DFT results

Formula  Space group  Case  Method  Remark  Result  experiment
aluminum monoselenide (AlSe)  C2/m  -  HSE06@PBE  -  computed band gap 1.92 eV  -
ordered Ga$_{0.25}$Al$_{0.75}$As  R3m  Cd on the Al site (CdAl) (site 3 of 3), 1/12 substitution  PET-OMat-S (machine-learned potential)  -  substitution energy 1.28 eV  -
L12 Pd3Fe  Pm-3m  neutral Fe-on-Pd antisite, 32-atom cell, Pd-rich  DFT-r2SCAN  doubtful: it includes the strain energy of another functional's geometry  formation energy 0.65 eV  -
Al$_{2}$GaP$_{3}$  C222  neutral Al vacancy (VAl) (site 3 of 3), supercell of 24 atoms  DFT-PBEsol  -  mean outward shift of the defect site's first shell of neighbours -0.014 Å; largest shift of a host atom 0.068 Å  -
Re$_{3}$WO$_{12}$  Pmm2  N on the O site (NO) (site 1 of 12), N doping level: 4.17%  rVV10  doubtful  density of states within about 0.4 eV of the Fermi level 0.269 states/eV per atom  -
YSc4N5  R-3m  Si substituting for N (site 2 of 3), 1 in 15  DFT-PBE  doubtful  net spin moment of the cell 0.224 μB; largest spin moment on one atom 0.052 μB  -
B2 nickel monoaluminide(1 1 0) surface  -  t$_{film}$ = 6.1 Å  optB86b-vdW  -  work function 4.86 eV  work function 4.81 eV (CsCl structure (B2), (110) face, photoemission low-energy cutoff)
Bi$_{3}$Se$_{4}$  R-3m  2D sheet, 2-layer  PBE+D4  -  computed band gap 0.00 eV  -
AlGaMg$_{3}$O$_{6}$  R3m  Cl on the O site (ClO) (site 4 of 6), 1/24 substitution  DFT-HSE06  -  computed widest gap near the Fermi level 2.428 eV; computed gap between filled and empty levels 0.602 eV; largest spin moment on one atom 0.070 μB  -
ordered InSb$_{0.75}$As$_{0.25}$  P-43m  neutral As antisite on the In site (AsIn), supercell of 32 atoms  DFT-PBEsol  doubtful  net spin moment of the cell 0.225 μB; largest spin moment on one atom 0.023 μB  -
Sn$_{5}$CdO$_{6}$  Pm  2D sheet, 2-layer  PBE+D3(BJ)  -  computed smallest direct gap 0.814 eV  -
VMoWS$_{6}$  Cm  2D sheet, 1L  DFT (LDA)  -  work function 6.04 eV  -
Ga$_{4}$In$_{2}$P$_{3}$As$_{3}$  Cm  -  DFT-PBEsol  -  mean electron effective mass 0.05 m_e  -
ordered Zr$_{0.5}$Ti$_{0.5}$Si(1 0 0) surface  Pmn2$_{1}$  t$_{film}$ = 5.6 Å  PET-MAD-S 1.6 (machine-learned potential)  -  surface energy 1.97 J/m2  -
Li4GeSiS6  Cm  Zn substituting for Li (site 2 of 2), 1 in 12  DFT-PBE  -  computed widest gap near the Fermi level 1.490 eV; computed gap between filled and empty levels 0.254 eV  -
MnFeGe4  -  (100) film, about 9 Å thick, with Pb for the outermost Ge  DFT-PBE  -  work function 3.83 eV  -
ordered Hf$_{0.75}$Ti$_{0.25}$N  I4/mmm  P on the N site (PN) (next to 4 Hf and 2 Ti), 1/16 substitution  DFT (LDA)  -  density of states within about 0.4 eV of the Fermi level 0.376 states/eV per atom  -
ordered AlP$_{0.6}$As$_{0.4}$  R3m  -  DFT-PBEsol  -  computed widest gap near the Fermi level 1.225 eV; computed gap between filled and empty levels 1.225 eV  -
InNaS$_{2}$  R-3m  -  DFT-PBEsol  -  lattice constant a 3.800 Å; lattice constant c 19.89 Å; density 4.045 g/cm³; mean distance to the nearest neighbour 2.694 Å; shortest distance between two atoms 2.634 Å  a = 3.803, c = 19.89 Å (α-NaFeO2 type, X-ray diffraction)
SrCuP  P63/mmc  neutral Cu-on-P antisite, 24-atom cell, from the pure elements  DFT-r2SCAN  -  formation energy 3.55 eV  -
ordered In$_{0.375}$Ga$_{0.625}$Se  Cm  2D sheet, 2-layer  PBE+D3(BJ)  doubtful  ionization energy 5.49 eV  -
NiMnTe$_{2}$  R-3m  -  DFT-PBEsol  -  lattice constant a 3.819 Å; lattice constant c 18.95 Å; density 7.674 g/cm³; mean distance to the nearest neighbour 2.682 Å; shortest distance between two atoms 2.649 Å  -
ordered Sn$_{0.25}$Ge$_{0.75}$  R3m  -  DFT-PBE  -  lattice constant a 4.240 Å; lattice constant c 20.82 Å; density 5.174 g/cm³; mean distance to the nearest neighbour 2.548 Å; shortest distance between two atoms other than H 2.493 Å  -
MoHfN$_{2}$  P-6m2  -  DFT-PBE  -  density of states within about 0.2 eV of the Fermi level 0.444 states/eV per atom; mean Fermi velocity 4.426 10⁵ m/s  -
Ti$_{2}$LaKO$_{6}$(1 0 0) surface  I-42m  t$_{film}$ = 8.2 Å  DFT-PBE  doubtful: it includes the strain energy of another functional's geometry  surface energy 0.85 J/m2  -
α-germanium selenide  -  2D sheet, 2-layer  revPBE  -  computed smallest direct gap 1.047 eV  GeSe (Pnma): smallest direct gap 1.52 eV (nanostructure, 4 layers, diffuse reflectance)
ordered Ba$_{0.5}$Sr$_{0.5}$TiO$_{3}$  R3m  Fe on the Ti site (FeTi) (site 2 of 2), 1/8 substitution  DFT-PBEsol  -  lattice constant a 5.552 Å; lattice constant c 13.61 Å; mean distance from the doped site to its 6 nearest neighbours 1.949 Å; change in volume per atom -1.131 %  -
BiSbSTe$_{2}$(0 1 0) surface  Pm  t$_{film}$ = 14.7 Å  PBE0@PBE  -  electron affinity 3.94 eV  -
Hf$_{3}$N$_{2}$  C2/m  -  DFT-r2SCAN  -  density of states within about 0.4 eV of the Fermi level 0.287 states/eV per atom  -
MoGeSi  I4mm  -  optB88-vdW  doubtful: it includes the strain energy of another functional's geometry  formation energy -0.05 eV/atom  -
ordered AlP$_{0.2}$As$_{0.6}$Sb$_{0.2}$(0 1 0) surface  Imm2  t$_{film}$ = 8.2 Å  DFT-PBE  -  mean distance to the nearest neighbour 2.454 Å; distance between the film's outermost nuclei 6.878 Å; shortest distance between two atoms 2.354 Å  -
LiAg3Be4P4  I4mm  -  PET-OMat-S (machine-learned potential)  doubtful: the cell and its end members may not have kept one structure  energy of mixing from LiBeP and AgBeP in the P4/nmm structure -2.126 meV/atom  -